Computed values

C12H8O4S4 (space group C222_1) by HSE06+D3(BJ) → theoretical band gap 2.48 eV
NbV2O6 (space group P42/mnm), on the lattice of NbMo2O6 by r2SCAN meta-GGA → theoretical band gap 0.00 eV
ordered Mg0.25Cd0.75Se0.25Te0.75 (space group P3m1), (0001)-plane biaxial strain: -3.6%, cell clamped out of plane by HSEsol → theoretical band gap 1.33 eV
Nb2Ru5Ta2 (space group Immm) by HSE12 → theoretical band gap 0.00 eV
LaCoGe (space group P4/nmm), -2.25% biaxial strain in the (001) plane by HSE06 hybrid DFT → theoretical band gap 0.00 eV
CdS2Sn (space group Amm2) by HSE06 hybrid DFT → theoretical band gap 0.00 eV
anatase (titanium(IV) oxide), under +1.5% shear between [001] and [110] by HSE06 hybrid DFT → theoretical band gap 3.70 eV [experimental value: unstrained TiO2 (I41/amd): band gap 3.4 eV]
ScNbO4 (scandium orthoniobate) (space group P-4m2) by BLYP → theoretical band gap 1.90 eV [experimental value: ScNbO4 (monoclinic wolframite-type, P2/c): band gap 4.8 eV (powder, UV-vis diffuse reflectance)]